Simulation summary

* B2H4K2O12Si3 [Fdd2]: DD-r²SCANH theoretical band gap 10.15 eV
* F8GdHg2 [I-42m]: r2SCAN net moment 0.55 μB per atom
* EuTl3 [Pm-3m]: PBE largest atomic moment 6.87 μB, magnetisation 0.00 T, size of the spin polarisation at Fermi level 0.0 %, lead of parallel spins over the best other order -9 meV per magnetic atom
* Ag3O4V [R3m]: r²SCAN+rVV10 energy of formation -1.19 eV per atom
* Ir5Rh3Tm8 [Pm-3m], element: H: r2SCAN mean binding energy of the H that fills it 0.26 eV
* NaSbSr [F-43m]: r2SCAN energy of formation -0.98 eV per atom
* Cu3KO4 [P4/mmm]: r²SCANh theoretical least direct gap 2.27 eV, density 4.24 g/cm³
* B2 RuAl [Pm-3m]: r2SCAN theoretical band gap 0.00 eV [experiment: band gap 0 eV (metallic, no gap)]